NbW2 (Cmmm) / HISS / calculated electronic band gap 0.00 eV
Hf6In2N (P-3m1) / rev-vdW-DF2 / electronic DOS in a window of about ±0.2 eV centered on the Fermi energy 0.899 states/eV per atom
AuGaSe2 (Pna2_1, orthorhombic) / GGA-PBEsol / unit-cell edge length a 6.729 angstrom / lattice constant b 8.518 angstrom / c lattice constant 6.752 angstrom / D_calc 7.287 g/cm^3 / mean distance to the closest neighbouring atom 2.440 angstrom / minimum distance between any two atoms 2.434 angstrom
RhCu5 (R32, rhombohedral), neutral missing Cu atom (VCu) (next to 10 Cu and 2 Rh), in the copper-rich limit, using a cell of 24 atoms / r²SCAN / formation enthalpy 1.16 eV
gallium(II) telluride (GaTe) (R-3m, rhombohedral), freestanding sheet, thickness of 3 layers / LDA / calculated electronic band gap 0.58 eV [experiment: GaTe (C2/m): band gap 1.67 eV (nanostructure, 4 layers, room-temperature photoluminescence peak)]
TiIrAl2 (100) (I-4m2, tetragonal), 5.8 Å thin film / HSE (remark: doubtful: it includes the strain energy of another functional's geometry) / γ_surf 2.00 J m-2
RbHgSbSe3 (001) (P2_1/c, monoclinic), 12.6 Å thin film / HSE / mean distance to the closest neighbouring atom 2.676 angstrom / slab thickness between the outermost nuclei 13.18 angstrom / minimum distance between any two atoms 2.401 angstrom
TiPd5Si (P4/mmm, tetragonal), neutral Pd-on-Ti antisite defect (PdTi), 28-atom supercell, referenced to the pure elements / HSE (remark: doubtful: it includes the strain energy of another functional's geometry) / formation enthalpy 2.08 eV